- rubidium iron fluoride (Rb4Fe3F12) (C2/m, #12): r²SCAN+U shifted to the HSE06 gap refractive index at 589 nm (perpendicular to the ab plane) 1.55, refractive index at 589 nm (along b) 1.57, refractive index at 589 nm (along a) 1.57
- V2Li2O5F2 (Cc, #9): r²SCAN shifted to the HSE06 gap refractive index at 589 nm (at 59° from a) 2.11, refractive index at 589 nm (along b) 2.19, refractive index at 589 nm (at 27° from c) 2.35
- Ca2Sn3O8 (C2/m): r²SCAN shifted to the HSE06 gap refractive index at 589 nm (perpendicular to the bc plane) 1.82, refractive index at 589 nm (along c) 1.86, refractive index at 589 nm (along b) 1.87
- gallium aluminum nitride (GaAl2N3) (Cm, #8): r²SCAN shifted to the HSE06 gap refractive index at 589 nm (along b) 2.09, refractive index at 589 nm (at 44° from c) 2.09, refractive index at 589 nm (at 29° from a) 2.13; vs measured: GaAl2N3 (alloy, P63mc): refractive index = 2.176 (film, in the basal plane, prism coupling at 632.8 nm)
- wurtz-stannite CdLi2GeO4: r²SCAN shifted to the HSE06 gap refractive index at 589 nm (along a) 1.81, refractive index at 589 nm (along b) 1.80, refractive index at 589 nm (along c) 1.82
- potassium copper nickel fluoride (KCuNiF6) (Ima2, #46): r²SCAN+U shifted to the HSE06 gap refractive index at 589 nm (along a) 1.99, refractive index at 589 nm (along b) 2.19, refractive index at 589 nm (along c) 2.23
- C17H19ClN2O (P-1, #2): r²SCAN+rVV10 shifted to the HSE06 gap refractive index at 589 nm (at 18° from a) 1.58, refractive index at 589 nm (at 41° from c) 1.96, refractive index at 589 nm (at 54° from b) 2.60
- FeCaO2Cl (C2/m, #12): r²SCAN+U shifted to the HSE06 gap refractive index at 589 nm (nearly perpendicular to the ab plane) 1.86, refractive index at 589 nm (at 13° from a) 1.96, refractive index at 589 nm (at 12° from b) 1.99
- lutetium tantalum oxide (Lu3TaO7) (C2221, #20): r²SCAN shifted to the HSE06 gap refractive index at 589 nm (along a) 2.07, refractive index at 589 nm (along b) 2.07, refractive index at 589 nm (along c) 2.01
- orthorhombic Ag2SO4 (Fddd, #70): r²SCAN shifted to the HSE06 gap refractive index at 589 nm (along a) 1.84, refractive index at 589 nm (along b) 1.82, refractive index at 589 nm (along c) 1.81; vs measured: refractive index = 1.758
- lithium magnesium bromide (Li2MgBr4) (Cmmm, #65): r²SCAN shifted to the HSE06 gap refractive index at 589 nm (along a) 1.84, refractive index at 589 nm (along b) 1.84, refractive index at 589 nm (along c) 1.85
- Cs2U2O16Se3 (P-421m, #113): r²SCAN shifted to the HSE06 gap refractive index at 589 nm (across c) 1.74, refractive index at 589 nm (along c) 1.77
- AgNiO5As (P-1, #2): r²SCAN+U shifted to the HSE06 gap refractive index at 589 nm (at 56° from b) 2.97, refractive index at 589 nm (at 26° from c) 2.32, refractive index at 589 nm (at 25° from a) 4.14
- lanthanum titanium selenide (La3TiSe6) (Cmc21, #36): r²SCAN+rVV10 shifted to the HSE06 gap refractive index at 589 nm (along a) 2.46, refractive index at 589 nm (along b) 2.41, refractive index at 589 nm (along c) 2.39
- sodium molybdenum oxide (Na5MoO5) (C2/m, #12): r²SCAN+U shifted to the HSE06 gap refractive index at 589 nm (at 39° from a) 2.00, refractive index at 589 nm (at 14° from b) 2.01, refractive index at 589 nm (at 20° from c) 2.17
- barium lanthanum hydride (BaLa2H8) (Immm, #71): r²SCAN shifted to the HSE06 gap refractive index at 589 nm (along a) 2.57, refractive index at 589 nm (along b) 2.67, refractive index at 589 nm (along c) 2.52
- Nb3TeICl6 (P3m1, #156): r²SCAN+rVV10 shifted to the HSE06 gap refractive index at 589 nm (across c) 2.39, refractive index at 589 nm (along c) 2.79
- BiMg2VO6 (Pnma): r²SCAN shifted to the HSE06 gap refractive index at 589 nm (along a) 2.03, refractive index at 589 nm (along b) 2.09, refractive index at 589 nm (along c) 2.08
- barium magnesium fluoride (BaMgF4) (Cmcm, #63): r²SCAN shifted to the HSE06 gap refractive index at 589 nm (along a) 1.50, refractive index at 589 nm (along b) 1.49, refractive index at 589 nm (along c) 1.50; vs measured: BaMgF4 (Cmc21): refractive index = 1.4508 (single crystal, at 532 nm, least principal value, 298 K), refractive index = 1.4678 (at 532 nm, along c)
- yttrium silver indium sulfide (YAg2InS4) (Imma, #74): r²SCAN shifted to the HSE06 gap refractive index at 589 nm (along a) 3.01, refractive index at 589 nm (along b) 3.14, refractive index at 589 nm (along c) 3.05
- Pb3P4O13 (P-1, #2): r²SCAN shifted to the HSE06 gap refractive index at 589 nm (nearly perpendicular to the ac plane) 1.85, refractive index at 589 nm (at 21° from a) 1.86, refractive index at 589 nm (at 36° from c) 1.87
- cesium indium plutonium chloride (CsIn2PuCl6) (P1, #1): r²SCAN+rVV10 shifted to the HSE06 gap refractive index at 589 nm (at 13° from b) 1.83, refractive index at 589 nm (at 42° from c) 1.86, refractive index at 589 nm (at 33° from a) 1.87
- Al2SiSe (I-42d, #122): r²SCAN shifted to the HSE06 gap refractive index at 589 nm (across c) 3.33, refractive index at 589 nm (along c) 3.43
- NiAsF (P21): r²SCAN shifted to the HSE06 gap refractive index at 589 nm (at 45° from a) 3.36, refractive index at 589 nm (along b) 5.95, refractive index at 589 nm (at 42° from c) 4.45